{"formula": "wurtzite AlSb", "xc": "PET-OMat-S (machine-learned potential)", "incompressibility [GPa]": 47, "experimental value": "AlSb (zincblende, F-43m): bulk modulus 58.2 GPa"}
{"formula": "GaZnMn4N2", "sg": "P-6m2", "xc": "PET-OMat-S (machine-learned potential)", "incompressibility [GPa]": 156}
{"formula": "Rh7Au", "sg": "Fm-3m", "xc": "GFN1-xTB (tight binding)", "incompressibility [GPa]": 181}
{"formula": "Ta6V2Au", "sg": "Immm", "xc": "PBEsol", "incompressibility [GPa]": 209}
{"formula": "NiCo3S6", "sg": "R-3", "xc": "PET-OMat-S (machine-learned potential)", "incompressibility [GPa]": 80}
{"formula": "Hg8Ge", "sg": "I4/mmm", "case": "in the unit cell of Au8Ge", "xc": "r2SCAN", "incompressibility [GPa]": 205}
{"formula": "WNb10", "sg": "C2/m", "xc": "PBEsol", "incompressibility [GPa]": 193}
{"formula": "ScMnPd2", "sg": "P4/mmm", "xc": "MACE-MPA-0 (machine-learned potential)", "incompressibility [GPa]": 122}
{"formula": "Mo2Ti3C2N3", "sg": "R3m", "xc": "PET-OMat-S (machine-learned potential)", "incompressibility [GPa]": 270}
{"formula": "VRh3As4", "sg": "Pm", "xc": "PBEsol", "incompressibility [GPa]": 173}
{"formula": "Co2Ir3Mo", "sg": "C2/m", "xc": "MACE-MPA-0 (machine-learned potential)", "incompressibility [GPa]": 268}
{"formula": "Sn4CuAuPd2", "sg": "P-3m1", "case": "in the unit cell of Co2AuCuSn4", "xc": "r2SCAN", "incompressibility [GPa]": 171}
{"formula": "CdHg2S2Se", "sg": "Cmc21", "xc": "Stillinger-Weber (force field)", "incompressibility [GPa]": 61}
{"formula": "Au4RuSc5", "sg": "P4/mmm", "xc": "PET-OMat-S (machine-learned potential)", "incompressibility [GPa]": 110}
{"formula": "Ga2B2As3Sb", "sg": "P3m1", "xc": "HSE06", "incompressibility [GPa]": 83}
{"formula": "Ga3ZnCa", "sg": "I-4m2", "xc": "PBEsol", "incompressibility [GPa]": 64}
{"formula": "CuNiCoW", "sg": "Pmmm", "xc": "r2SCAN", "incompressibility [GPa]": 250}
{"formula": "AgCo", "sg": "P4/nmm", "xc": "MACE-MPA-0 (machine-learned potential)", "incompressibility [GPa]": 109}
{"formula": "AgTa2O6", "sg": "P-1", "xc": "PET-OMat-S (machine-learned potential)", "incompressibility [GPa]": 96}
{"formula": "Cu2CoBa", "sg": "R-3m", "xc": "PBEsol", "incompressibility [GPa]": 64}
{"formula": "α-YSF", "xc": "r2SCAN", "incompressibility [GPa]": 114}
{"formula": "LaYNa2O4", "sg": "P2/m", "xc": "MACE-MPA-0 (machine-learned potential)", "incompressibility [GPa]": 69}
{"formula": "Ag3SbTe4", "sg": "C2/m", "xc": "PET-MAD-S 1.6 (machine-learned potential)", "incompressibility [GPa]": 42}
{"formula": "Mn5HgS4Se2", "sg": "P3m1", "xc": "SevenNet-0 (machine-learned potential)", "incompressibility [GPa]": 51}
{"formula": "Sc6S2OSe6", "sg": "Imm2", "xc": "SevenNet-0 (machine-learned potential)", "incompressibility [GPa]": 14}
{"formula": "Cu4PbCaO6", "sg": "P2_1/m", "xc": "r2SCAN", "remark": "doubtful: the k-mesh, or the interpolation on it, may be too coarse", "incompressibility [GPa]": 68}
{"formula": "In4RhLaSi2", "sg": "P4/mmm", "xc": "PET-MAD-S 1.6 (machine-learned potential)", "incompressibility [GPa]": 83}
{"formula": "SnCoTi", "sg": "P-62m", "xc": "PET-OMat-S (machine-learned potential)", "incompressibility [GPa]": 142}
{"formula": "In2AuIrMg4", "sg": "P-6m2", "xc": "PBEsol", "incompressibility [GPa]": 82}
{"formula": "boron carbide (B13C2)", "xc": "PET-MAD-S 1.6 (machine-learned potential)", "incompressibility [GPa]": 181, "experimental value": "bulk modulus 239 GPa (trigonal boron carbide, ordered, single crystal, 293 K, single-crystal XRD in diamond anvil cell)"}
{"formula": "PbSr3O4", "sg": "Pm-3m", "case": "in the unit cell of Sr3CaO4", "xc": "PBEsol", "incompressibility [GPa]": 120}
{"formula": "NiPt4Co4", "sg": "I4/mmm", "xc": "SevenNet-0 (machine-learned potential)", "incompressibility [GPa]": 224}